Computed values

1. BaSr2Hf3O9 (space group P-3m1): LDA calculated Eg^dir 3.837 eV
2. MgZnO2 (space group R3m), +2% biaxial strain in the (10-10) plane: PBE+D3 calculated Eg^dir 1.561 eV [experimental value: MgZnO2 (alloy, P63mc): band gap = 4.5 eV (film)]
3. zinc-blende CdSe (space group F-43m): GW (G0W0@PBE) calculated Eg^dir 1.134 eV [experimental value: band gap = 1.7 eV (sphalerite, 300 K, direct)]
4. HfZrGe2O8 (space group Pmm2): BLYP calculated Eg^dir 1.203 eV
5. La2Y2N3F3 (space group Pm): HSE06@PBE calculated Eg^dir 3.450 eV
6. AgLiCl2 (space group R-3m), +1% [0001] uniaxial strain: HSE06@PBE calculated Eg^dir 4.567 eV
7. AlGaN2 (space group P3m1), at 3 GPa: HSE06 calculated Eg^dir 4.015 eV
8. rock-salt InN (space group Fm-3m), on the lattice of HfN: r2SCAN calculated Eg^dir 2.155 eV [experimental value: unstrained InN (P63mc): band gap = 0.7 eV (300 K, direct)]
9. willemite-II Si3N4 (space group I-43d), +2% biaxial strain in the (001) plane: PBE0@PBE calculated Eg^dir 6.294 eV [experimental value: unstrained Si3N4 (γ, spinel, Fd-3m): band gap = 5.05 eV (direct)]
10. BiInGa2O6 (space group R3): r2SCAN calculated Eg^dir 2.854 eV
11. K2WO4 (space group C2/m), ε_biax = +0.8% in the (001) plane: PBE0@PBE calculated Eg^dir 7.159 eV
12. Ba2ZrTiO6 (space group P4/mmm), uniaxial strain ∥ [001]: +2%, transverse dimensions constant: HSE06 calculated Eg^dir 3.697 eV
13. HfCl4 (space group P2/c), uniaxial strain ∥ [100]: +2%, transverse dimensions constant: HSE06@PBE calculated Eg^dir 5.518 eV
14. CdPSe3 (space group R-3), -1% biaxial strain in the (0001) plane: HSE06@PBE calculated Eg^dir 2.425 eV
15. ScAlN2 (space group P4/mmm): HSE06 calculated Eg^dir 1.816 eV
16. TaNb2VO10 (space group Pm), P = 12 GPa: HSE06 calculated Eg^dir 3.468 eV